Computed values

Task: estimate the r²SCAN, at 300 K with vibrations result for Tm2NiPd3In2 [Pn-3m].
Answer: equilibrium volume at room temperature (r2SCAN + phonons) 18.35 Å^3/atom

Q: What does r²SCAN, at 300 K with vibrations give for AlWO4 [C2/m]?
A: The equilibrium volume at room temperature (r2SCAN + phonons) is 9.98 Å^3/atom.
Experiment gives AlWO4 (C2/m) a volume of 9.78 Å³/atom (diffraction).

Q: What does r²SCAN+rVV10, at 300 K with vibrations give for LiKTe [P4/nmm]?
A: The equilibrium volume at room temperature (r2SCAN + phonons) is 30.24 Å^3/atom.
Measurements on LiKTe (P4/nmm) find a volume of 30.12 Å³/atom (diffraction).

Task: estimate the r²SCAN, at 300 K with vibrations result for Ag2GeO3 [P212121].
Answer: equilibrium volume at room temperature (r2SCAN + phonons) 14.49 Å^3/atom

Q: What does r²SCAN, at 300 K with vibrations give for RuMgB [Fddd]?
A: The equilibrium volume at room temperature (r2SCAN + phonons) is 13.17 Å^3/atom.

Task: estimate the r²SCAN+rVV10, at 300 K with vibrations result for K2LaClF4 [P4/mmm].
Answer: equilibrium volume at room temperature (r2SCAN + phonons) 19.77 Å^3/atom

Q: What does r²SCAN, at 300 K with vibrations give for monoclinic NbAlO4?
A: The equilibrium volume at room temperature (r2SCAN + phonons) is 11.85 Å^3/atom.